{"formula": "Cd2SeTe", "sg": "P-4m2, #115", "xc": "PET-MAD-S 1.6+D3(BJ) (machine-learned potential)", "volume [Å³ per atom]": 31.4}
{"formula": "Sr2KAsCl2", "sg": "P-6m2, #187", "xc": "HSE06", "theoretical band gap [eV]": 1.20}
{"formula": "NbMnAs2", "sg": "P-3m1, #164", "case": "under biaxial strain of +2% in the (0001) plane, other dimensions fixed", "xc": "LDA", "net magnetic moment [μB per atom]": 0.57}
{"formula": "anatase hafnium(IV) oxide", "sg": "I41/amd, #141", "xc": "PBE", "volume [Å³ per atom]": 14.3, "experiment": "HfO2 (P21/c): volume 11.53 Å³/atom (diffraction)"}
{"formula": "HfMnO2Br2", "sg": "Cmm2, #35", "xc": "LDA+U", "net magnetic moment [μB per atom]": 0.00}
{"formula": "V2CdO4", "sg": "I41/a, #88", "xc": "PBE+U", "net magnetic moment [μB per atom]": 0.57}
{"formula": "ZrHf4N5", "sg": "R-3m, #166", "case": "(010)-plane biaxial strain: +1%", "xc": "AM05", "density of states within about 0.2 eV of the Fermi level [states/eV per atom]": 0.304, "energy relative to the unstrained cell [meV/atom]": 4.040, "mean in-plane stress, positive in tension [GPa]": 5.270}
{"formula": "CdO (cadmium monoxide)", "sg": "P42/mnm, #136", "xc": "HSE06", "theoretical band gap [eV]": 1.13, "experiment": "CdO (Fm-3m): optical gap 2.1 eV (mostly optical gaps, may exceed electronic gap)"}
{"formula": "W3MoB8", "sg": "P3m1", "case": "+1.6% uniaxial strain along [0001]", "xc": "PBEsol", "density of states within about 0.4 eV of the Fermi level [states/eV per atom]": 0.300}
{"formula": "BC8 elemental tin", "xc": "revTPSS", "density of states within about 0.2 eV of the Fermi level [states/eV per atom]": 0.311}
{"formula": "Ti3Hf3N4", "sg": "R32, #155", "xc": "PET-OMat-S (machine-learned potential)", "formation energy [eV per atom]": -1.46}
{"formula": "MgBe3O4", "sg": "I-42m, #121", "xc": "PBE", "formation energy [eV per atom]": -2.61}